First-principles data

Task: estimate the HSE06 result for CuCrGeS4 in Imma.
Answer: calculated smallest direct band-gap energy Eg,dir 0.78 eV

Task: estimate the HSE06 result for tetragonal Cs5IP2 in I4/mcm.
Answer: calculated smallest direct band-gap energy Eg,dir 1.04 eV, calculated band gap with SOC 0.78 eV and calculated minimum vertical band gap in the presence of SOC 1.03 eV

Q: What does HSE06 give for Rb2NaUTe4 in P2/m?
A: The calculated smallest direct band-gap energy Eg,dir is 1.06 eV.

Q: What does HSE06 give for cubic Ba2NiO6Te in Fm-3m?
A: The calculated smallest direct band-gap energy Eg,dir is 3.35 eV and the calculated band gap with SOC is 3.35 eV.

Q: What does HSE06 give for CoAl2O4 in P3m1?
A: The calculated smallest direct band-gap energy Eg,dir is 4.45 eV.
As measured, CoAl2O4 (Fd-3m) has a band gap of 3.9 eV (powder, nanostructure, diffuse reflectance).

Task: estimate the HSE06 result for tetragonal sodium actinium molybdenum oxide NaAcMo2O8 in I-4.
Answer: calculated smallest direct band-gap energy Eg,dir 5.17 eV, calculated band gap with SOC 5.15 eV and calculated minimum vertical band gap in the presence of SOC 5.15 eV

Task: estimate the HSE06 result for triclinic C12H22O4Pb in P-1.
Answer: calculated smallest direct band-gap energy Eg,dir 5.75 eV, calculated band gap with SOC 5.26 eV and calculated minimum vertical band gap in the presence of SOC 5.32 eV

Task: estimate the HSE06 result for CsOsO4 in I41/a.
Answer: calculated smallest direct band-gap energy Eg,dir 1.97 eV